{"formula": "monoclinic ordered PtPdGe0.5Si0.5", "sg": "Cm", "case": "Zn_Si defect (next to 4 Pd and 4 Pt), 1/6 substitution", "xc": "PBEsol", "density of states within about 0.4 eV of the Fermi energy [states/eV per atom]": 0.362}
{"formula": "(010)-oriented orthorhombic indium oxide In2O3 surface", "sg": "Pbcn", "case": "11.1 Å thick layer", "xc": "PBEsol", "surface energy σ [J m⁻²]": 1.43}
{"formula": "(001)-oriented orthorhombic intermetallic Mo2Fe surface", "sg": "Fmmm", "case": "6.4 Å thick layer", "xc": "PW91", "density of states within about 0.2 eV of the Fermi energy [states/eV per atom]": 1.010, "spin polarisation in the vicinity of the Fermi level [%]": -2.40, "maximum local spin moment [μB]": 2.373}
{"formula": "(001)-oriented α-Sr2VO4 surface", "case": "6.3 Å thick layer", "xc": "r2SCAN+rVV10", "remark": "doubtful: it includes the strain energy of another functional's geometry", "surface energy σ [J m⁻²]": 0.89}
{"formula": "trigonal Ru9Hg3BC2", "sg": "P-3m1", "xc": "MS2", "density of states within about 0.4 eV of the Fermi energy [states/eV per atom]": 0.670, "spin polarisation in the vicinity of the Fermi level [%]": -6.00, "maximum local spin moment [μB]": 0.607}
{"formula": "rock-salt YBi", "sg": "Fm-3m", "case": "neutral H_i defect, cell size N_atoms = 32", "xc": "PW91", "density of states within about 0.4 eV of the Fermi energy [states/eV per atom]": 0.191}
{"formula": "Al3GaN4", "sg": "Cm", "xc": "PBE", "average electron effective mass [m₀]": 0.27}
{"formula": "YbC6", "sg": "P63/mmc", "case": "neutral C vacancy, 56-atom cell, C-rich", "xc": "PET-OMat-S (machine-learned potential)", "formation enthalpy [eV]": 1.33}
{"formula": "NiIrSi2", "sg": "Pmn21", "case": "(100) surface, 6.9 Å film", "xc": "r2SCAN+rVV10", "density of states within about 0.2 eV of the Fermi energy [states/eV per atom]": 0.486}
{"formula": "GaGeTe", "case": "sheet", "xc": "r²SCAN", "CBM depth below vacuum [eV]": 3.86}
{"formula": "orthorhombic cesium yttrium mercury selenide CsYHgSe3", "sg": "Cmcm", "xc": "vdW-DF-cx", "volume per atom [Å3/atom]": 30.4, "expt.": "volume 30.65 Å³/atom (153 K, diffraction)"}
{"formula": "CoNi2Si6", "sg": "P-3m1", "case": "(11-20) surface, 5.7 Å film", "xc": "WC", "remark": "doubtful: it includes the strain energy of another functional's geometry", "surface energy σ [J m⁻²]": 1.82}
{"formula": "(111)-oriented L12 HfRh3 surface", "case": "4.5 Å thick layer", "xc": "PBE", "vacuum work function [eV]": 4.55}
{"formula": "rhombohedral ordered Cd0.5Zn0.5Al0.5Ga1.5O4", "sg": "R3m", "xc": "PBEsol+U", "mixing energy relative to CdZnGa4O8 and CdZnAl4O8 in the F-43m structure [meV/atom]": 3.908}
{"formula": "Ta3N5", "sg": "Cmcm", "case": "(001) surface, 15.5 Å film", "xc": "PBE0@PBE", "CBM depth below vacuum [eV]": 2.78}
{"formula": "W2SSe3", "sg": "C2/m", "case": "sheet, 2 layers", "xc": "r2SCAN+D3(BJ)", "cleavage energy [J m⁻²]": 0.47}